Computed values

Formula & Space group & Case & Method & Result & lab value \\
\hline
tetragonal intermetallic Pd₈Mn & I4/mmm, No. 139 & nonmagnetic calculation & LDA & DOS within ~0.4 eV of EF 1.748 states/eV per atom & - \\
HfTaTeSSe2 & C2/m & +1.6% biaxial strain in the (010) plane & TM & DOS within ~0.4 eV of EF 0.400 states/eV per atom & - \\
rhombohedral NpB₂C & R3̄m, No. 166 & - & GGA-PBEsol & DOS within ~0.4 eV of EF 1.247 states/eV per atom; spin polarization near the Fermi level 70.80 %; maximum local spin moment 2.810 μB & ordered moment = 0.3 μB (for Np, 4 K, 237Np Mössbauer spectroscopy) \\
orthorhombic intermetallic Li₅Ir₆Al & Immm, No. 71 & - & N12 & DOS within ~0.4 eV of EF 0.885 states/eV per atom & - \\